{"formula": "K2PbSnBr2Cl4", "sg": "P21/c", "case": "S substitutional on Cl", "xc": "r2SCAN+rVV10, against HSE06's band edges", "dopant acceptor ionisation energy from the valence-band edge [eV]": 0.55, "deepest defect transition level, from the nearer of the VBM and CBM [eV]": 0.55}
{"formula": "Pt2ZnAl", "sg": "P4/mmm", "case": "(001) surface", "xc": "r2SCAN+rVV10", "E_surf [J m⁻²]": 1.76}
{"formula": "CaAs2O6", "sg": "C2/c", "case": "(010) surface", "xc": "r²SCAN", "E_surf [J m⁻²]": 0.52}
{"formula": "CeTh7O16", "sg": "R-3m", "xc": "r²SCAN", "remark": "without LO-TO splitting", "top zone-centre optical mode [cm-1]": 569}
{"formula": "Ti5N4", "sg": "I4/m", "xc": "a learned potential, quasi-harmonic to first order, on a structure that the potential relaxed and DFT didn't", "coefficient of linear thermal expansion parallel to c at room temperature (machine learning force field) [10⁻⁶/K]": 2.7}
{"formula": "BaMn3Ti18O38", "sg": "R-3", "xc": "r2SCAN+U", "G-modulus [GPa]": 84, "Young's modulus [GPa]": 218}
{"formula": "(100) CsTaSb2 surface", "sg": "I-42d", "xc": "r2SCAN+rVV10", "E_surf [J m⁻²]": 0.50}
{"formula": "NaCaCuSi", "sg": "Pmmn", "xc": "r²SCAN", "ΔHf [eV per atom]": -0.14}
{"formula": "Ti5AlPb2", "sg": "P4/mmm", "xc": "r²SCAN", "atomic volume [Å³ per atom]": 19.1}
{"formula": "ScAlO3", "sg": "R3c", "xc": "HSE06", "atomic volume [Å³ per atom]": 9.8, "measured": "ScAlO3 (Pnma): volume 9.30 Å³/atom (293 K, diffraction)"}
{"formula": "TaNbO5", "sg": "Cm", "xc": "HSE06", "calculated electronic band gap [eV]": 3.62}
{"formula": "ZrMo2O8", "sg": "C2/c", "xc": "HSE06", "ΔHf [eV per atom]": -2.35}
{"formula": "Dy6OsO12", "sg": "R-3", "xc": "r2SCAN+rVV10", "D_calc [g/cm³]": 8.90, "signed distance to the hull of all other phases (positive above) [meV atom⁻¹]": -27}
{"formula": "Sr16CrTe15O64", "sg": "P2", "xc": "HSE06", "calculated electronic band gap [eV]": 2.79}
{"formula": "ScMg17Ge9", "sg": "I-4m2", "xc": "r²SCAN", "G-modulus [GPa]": 40, "Young's modulus [GPa]": 96}
{"formula": "NaMoAs2", "sg": "P-6m2", "xc": "r2SCAN+rVV10", "D_calc [g/cm³]": 5.90, "cohesive energy per atom [eV per atom]": 3.64, "electronic density of states at the Fermi level N(EF) [per eV per atom]": 0.768}
{"formula": "MgMo3Se4", "sg": "P-1", "xc": "r²SCAN", "atomic volume [Å³ per atom]": 20.9}
{"formula": "Sc3IrV4O16", "sg": "P2", "xc": "r2SCAN+U", "ΔHf [eV per atom]": -2.68}
{"formula": "Lu6Sc5AlO18", "sg": "Cm", "xc": "r2SCAN0", "ΔHf [eV per atom]": -3.84}
{"formula": "CsLi2Sb", "sg": "Cmcm", "xc": "r2SCAN+rVV10", "D_calc [g/cm³]": 3.33, "signed distance to the hull of all other phases (positive above) [meV atom⁻¹]": 40, "cohesive energy per atom [eV per atom]": 2.37}
{"formula": "K5LaBi4Te10", "sg": "C2/m", "xc": "HSE06", "calculated electronic band gap [eV]": 2.04}
{"formula": "(001) BaMo2O5F4 surface", "sg": "P21", "xc": "HSE06, as a correction to r2SCAN+rVV10", "ionization energy (HSE06) [eV]": 9.17, "electron affinity χ calculated with HSE06 [eV]": 5.89}
{"formula": "InGaSeS2", "sg": "P-3m1", "xc": "r2SCAN+rVV10", "ΔHf [eV per atom]": -0.75}
{"formula": "Na2ScIO6", "sg": "R-3", "xc": "HSE06", "calculated minimum direct band gap [eV]": 4.38, "calculated Eg (with SOC) [eV]": 4.29}
{"formula": "Sc3C2Br", "sg": "P-3m1", "xc": "r²SCAN", "atomic volume [Å³ per atom]": 15.8}
{"formula": "Cd3BeTe4", "sg": "I-42m", "case": "interstitial H", "xc": "the study of a defect (r2SCAN+rVV10, against HSE06's band edges)", "defect formation energy at mid-gap under the most favorable growth conditions [eV]": 1.89}
{"formula": "CuMgBe2AlO5", "sg": "R3m", "xc": "r²SCAN", "atomic volume [Å³ per atom]": 8.7}
{"formula": "CeHfO2N", "sg": "Pna21", "xc": "HSE06", "calculated minimum direct band gap [eV]": 3.36, "calculated Eg (with SOC) [eV]": 3.28}
{"formula": "Ge2S3", "sg": "P-31m", "xc": "r²SCAN", "magnetic moment per atom [μB/atom]": 0.00}
{"formula": "CuSc7Zr4N12", "sg": "R-3m", "xc": "r²SCAN", "atomic volume [Å³ per atom]": 11.9}
{"formula": "Ba8Cu6I2O15", "sg": "Fm-3m", "xc": "r2SCAN+U", "magnetic moment per atom [μB/atom]": 0.00}
{"formula": "Li11CuZr4Nb4Te8O48", "sg": "P1", "xc": "r2SCANh", "calculated electronic band gap [eV]": 1.52}